Computed values

r2SCAN gives Ta₃LiN₄ in P3̄m1, no. 164 a mean atomic volume of 10.5 Å^3/atom.
HSE06 gives InBiRb₂S₄ in P2/c, no. 13 a calculated smallest valence-to-conduction band separation at the same k-point of 2.96 eV and a calculated Eg (with SOC) of 2.12 eV.
r2SCAN predicts that MoNbTaKSi₆N₁₂ in P6̄, no. 174 has a formation energy from the elements of -1.19 eV atom⁻¹.
r2SCAN gives Y₈LaBa₃O₁₆ in Pmn2₁, no. 31 a mean atomic volume of 15.3 Å^3/atom.
r2SCAN predicts that Sc2B2Bi in P-6m2 has a bulk modulus of 113 GPa.
PBEsol, for its lowest face predicts that W₁₈Ta₄SbP in P4mm, no. 99 has an E_surf of 0.54 J/m^2 and a WF of 4.74 eV.
r2SCANh predicts that Ni₃CaO₇ in R3̄, no. 148 has a calculated electronic band gap of 2.26 eV.
r2SCAN+rVV10 gives double perovskite LuNaCs₂Cl₆ a bulk modulus of 25 GPa.
HSE06 gives chromium antimony triselenide (CrSbSe₃) in Pnma, no. 62 a calculated smallest valence-to-conduction band separation at the same k-point of 1.52 eV and a calculated Eg (with SOC) of 1.19 eV. Experimentally, it has a band gap of 0.7 eV (polycrystal, resistivity against temperature).
r2SCAN gives CuZr₂N in P6₃/mmc, no. 194 a crystallographic density Dx of 6.96 g/cc, an energy relative to competing phases of 201 meV per atom, an atomisation energy per atom of 5.91 eV atom⁻¹ and a density of states at the Fermi energy of 0.67 per eV per atom.
r2SCAN predicts that La₃SiN₄ in I4/mcm, no. 140 has a rigidity modulus of 67 GPa and a Young's modulus of 173 GPa.
r2SCAN gives Ni6IrCu in Fm-3m a rigidity modulus of 101 GPa and a Young's modulus of 263 GPa.
PBEsol gives VNb₂O₃ in P4/mmm, no. 123 a crystallographic density Dx of 6.85 g/cc, an energy relative to competing phases of 38 meV per atom and a density of states at the Fermi energy of 0.50 per eV per atom.
r2SCAN predicts that Fe₂HfSi₂ in I4/mmm, no. 139 has a bulk modulus of 166 GPa.
r2SCAN gives HgKF₃ in R3c, no. 161 a rigidity modulus of 9 GPa and a Young's modulus of 25 GPa.
r2SCAN predicts that AlAgLiBS₄ in I4̄, no. 82 has a bulk modulus of 69 GPa.